First-principles data

Formula & Space group & System & Functional & Average volume per atom [Å³ per atom] & experiment \\
\hline
HfZr2Nb2N5 & R3m & +0.8% biaxial strain in the (0001) plane & MACE-MPA-0 (machine-learned potential) & 11.7 & - \\
NaAgCl2 & P3m1, trigonal & - & DFT (PBEsol) & 21.1 & - \\
WC-type tantalum carbide & P-6m2, hexagonal & - & DFT (PBE) & 11.5 & TaC (Fm-3m): volume = 11.04 Å³/atom (diffraction) \\
NbTaP2 & P-6m2, hexagonal & -3% uniaxial deformation along [1-100] & PET-OMAD-S (machine-learned potential) & 15.3 & - \\
zinc-blende AlAs & F-43m & - & DFT (PBEsol) & 22.9 & volume = 22.67 Å³/atom (diffraction) \\
Sc2AlN3 & P-3m1 & P3m1 order with 33% unlike pairs & MACE-MPA-0 (machine-learned potential) & 10.5 & - \\
Zr2SSe3 & P-3m1, trigonal & ordered P-3m1 structure with 25% unlike-atom pairs & PBE+D3(BJ) & 23.7 & - \\
AlTaO4 & C2/m & - & DFT (PBE) & 12.1 & volume = 11.73 Å³/atom (diffraction) \\
Pt & Fm-3m & - & LAK & 16.1 & volume = 15.08 Å³/atom (diffraction) \\
Pt6Ge2Si & P-6, hexagonal & (11-20) plane strained biaxially by -2.4% & DFT (PBEsol) & 14.9 & - \\
rocksalt rubidium fluoride & - & - & r2SCAN meta-GGA & 22.4 & volume = 22.43 Å³/atom (diffraction) \\
Ca3SnSe4 & Pmmm & - & r2SCAN meta-GGA & 26.7 & - \\
ScZnAlO4 & R3m, rhombohedral & (0001) plane strained biaxially by -1% & DFT (PBE) & 11.0 & - \\
rutile magnesium fluoride & P4_2/mnm, tetragonal & - & vdW-DF-C09 & 11.1 & volume = 10.87 Å³/atom (diffraction) \\
CdSn2O5 & Cmcm, orthorhombic & - & PET-OMat-S (machine-learned potential) & 14.7 & - \\
YBiV2O8 & I-4, tetragonal & - & DFT (PBEsol) & 12.1 & - \\